Simulation summary

At the PET-MAD-S 1.6 (machine-learned potential) level, CuAuRb2Se2 [C2/m, no. 12] (-1% axial strain in the [100] direction) shows a strain energy of 0.293 meV/atom and a uniaxial normal stress (compression negative) of -0.272 GPa.

According to DFT (r2SCAN), Al2Zn2Sr [I4/mmm, no. 139] has a room-temperature resistivity of 10.6 μΩ·cm.

According to DFT-PBEsol, Pt4Ge4Te3S [R3, no. 146] has a polycrystalline shear wave velocity of 2.562 km s⁻¹ and a Debye temperature from elastic constants of 315.1 K.

At the LDA+U level, La2BaO3 [P-3m1, no. 164] shows a D(E) averaged from about 0.2 eV below to about 0.2 eV above E_F of 0.362 states/eV per atom.

At the MS-B86bl level, BiTeSe [C2/m, no. 12] (remark: doubtful: the gap is so narrow that the bands may be inverted) shows a hole eff. mass (directional harmonic avg.) of 0.228 m_0.

According to PET-OMat-S (machine-learned potential), ordered Hf1.25Zr0.75S [Cm, no. 8] has a polycrystalline shear wave velocity of 2.652 km s⁻¹ and a Debye temperature from elastic constants of 325.9 K.

According to HISS, Au2SnSTe2 [P3m1] has a D(E) averaged from about 0.2 eV below to about 0.2 eV above E_F of 0.444 states/eV per atom.

According to hybrid DFT (HSE06), Cu3MgPd2 [P4/mmm, no. 123] has a computed bandgap of 0.00 eV.

At the PET-MAD-S 1.6 (machine-learned potential) level, Ca2Sn2GeP [P4mm] shows a lowest optical phonon frequency at Γ (imaginary shown as negative) of 40.70 cm-1.

At the N12-SX level, ordered Rb1.5Na1.5As [R-3m, no. 166] (remark: doubtful) shows a hole eff. mass (directional harmonic avg.) of 2.796 m_0.

According to DFT (r2SCAN), CrB-type ScSi [Cmcm] (at 7.5 GPa) has a cell length a of 3.903 angstrom, a unit cell dimension b of 9.700 angstrom, a c lattice constant of 3.591 angstrom, a density ρ of 3.569 g/cm3, an avg. NN distance r_NN of 2.548 angstrom and a shortest center-to-vertex distance in the Sc coordination polyhedron of 2.710 angstrom. Experimentally, ScSi (Cmcm) has a = 3.988, b = 9.882, c = 3.659 Å (powder, experimental cell quoted from ICSD 42946, on the paper's own axes). Experimentally, ScSi (Cmcm) at ambient pressure has a density of 3.363 g/cm³ (X-ray).

At the DFT (LDA) level, HfNb3Se6 [R-3] shows a computed lowest direct band-gap energy E_dir of 0.337 eV.